Crystal	Symmetry	Case	expt.	Theory	Calculated widest gap near the Fermi level [eV]	Calculated gap between filled and empty levels [eV]	Net spin moment of the cell [μB]	Largest spin moment on one atom [μB]
SnSr₂O₄	#64	rhodium atom occupying a tin lattice site (Rh_{Sn}), site fraction 1/4	undoped SnSr2O4 (Cmce): optical gap = 4.6 eV (roughly, at an unstated temperature, by optical absorption)	HSE06 hybrid DFT	1.784	1.784	1	0.628